Calculated properties

| crystal | symmetry | case | method | volume [Å³ per atom] | expt. |
|---|---|---|---|---|---|
| Ti₂NbTaSi₄ | Pmmm | (010)-plane biaxial strain: -1.6% | GGA-PBE | 15.1 | - |
| cubic magnesium stannide | - | - | r2SCAN meta-GGA | 25.6 | volume = 25.73 Å³/atom (diffraction) |
| ordered In₀.₅Al₀.₅N | P3m1 | (10-10)-plane biaxial strain: -1% | PET-MAD-S 1.6 (machine-learned potential) | 12.7 | - |
| rock-salt CsCl | Fm-3m | at 3 GPa | GGA-PBEsol | 35.7 | CsCl (Fm-3m) at ambient pressure: volume = 43.24 Å³/atom (diffraction) |
| MgTi₄O₈ | R-3m | (0001)-plane biaxial strain: -0.8% | r2SCAN meta-GGA | 11.1 | - |
| AlGaZnO₄ | R3m | +3% [11-20] uniaxial strain | PET-OMat-S (machine-learned potential) | 10.8 | - |
| AuCu₅Br₆ | P3m1 | - | GGA-PBEsol | 23.0 | - |
| Sn2HfZrO6 | P4/mmm | - | GGA-PBEsol | 13.9 | - |
| Hf₂ZrTiN₄ | P2/m | (001)-plane biaxial strain: -1% | GGA-PBEsol | 10.9 | - |
| Pr2Mn9Co3P7 | Pm | - | GGA-PBE | 13.0 | - |
| polar orthorhombic hafnia | Pca2₁ | (001)-plane biaxial strain: -1% | GGA-PBE | 11.1 | unstrained HfO2 (P21/c): volume = 11.53 Å³/atom (diffraction) |
| RuCoPdSi6 | I4mm | - | GGA-PBE | 14.7 | - |
| potassium hexafluoroniobate | P4₂/mcm | - | GGA-PBEsol | 16.9 | KNbF6 (P-4c2): volume = 16.85 Å³/atom (diffraction) |
| ordered GeSe₀.₅Te₀.₅ | Cm | Cm ordering, 39% unlike pairs | PET-OMat-S (machine-learned potential) | 26.2 | - |
| Mg₂TiSiO₆ | R3 | -2% [1-100] uniaxial strain | rigid-ion Morse (force field) | 9.8 | - |
| Zr₂SiAs | Pmn2₁ | - | GGA-PBEsol | 17.9 | - |
| niobium dioxide | I4₁/amd | (001)-plane biaxial strain: -1% | r2SCAN meta-GGA | 11.6 | unstrained NbO2 (I41/a): volume = 11.71 Å³/atom (diffraction) |
| B₂NAs | P-3m1 | - | rev-vdW-DF2 | 11.6 | - |
| rock-salt yttrium antimonide | - | - | MACE-MPA-0 (machine-learned potential) | 30.1 | volume = 29.28 Å³/atom (diffraction) |
| Si4C3Ge | P3m1 | at 3 GPa | rev-vdW-DF2 | 12.9 | - |
| Co3PtNi3 | R3m | - | PET-OMat-S (machine-learned potential) | 11.8 | - |
| Ba₂ZrPbO₆ | P4/mmm | (110)-plane biaxial strain: -1% | PET-OMat-S (machine-learned potential) | 15.5 | - |
| PbCd₃Se₂Te₂ | Pm | (010)-plane biaxial strain: -1.6% | SevenNet-l3i5 (machine-learned potential) | 35.1 | - |
| lithium indium tungstate | P2 | - | PET-OMAD-S+D3(BJ) (machine-learned potential) | 11.4 | LiInW2O8 (C2/c): volume = 11.47 Å³/atom (293 K, diffraction) |
| ordered CdS₀.₅Se₀.₅ | Cm | - | r2SCAN meta-GGA | 27.2 | - |
| In₂Ga₂AlP₅ | R3m | - | GGA-PBEsol | 22.2 | - |
| Au₂ZnSiS₄ | I-42m | pressurized to 4 GPa | r2SCAN meta-GGA | 19.5 | - |
| rutile FeF2 | P42/mnm | - | GGA-PBE | 12.5 | volume = 12.16 Å³/atom (diffraction) |
| In₅B₂N₇ | R3m | - | PET-OMat-S (machine-learned potential) | 13.2 | - |
| Pd₃Au₃In₂ | R-3m | - | MACE-MPA-0 (machine-learned potential) | 17.9 | - |
| W₆RuPt | P4/mmm | - | GGA-PBEsol | 15.3 | - |
| MoSi2-type Au2Al | I4/mmm | at 8 GPa | GGA-PBEsol | 15.4 | - |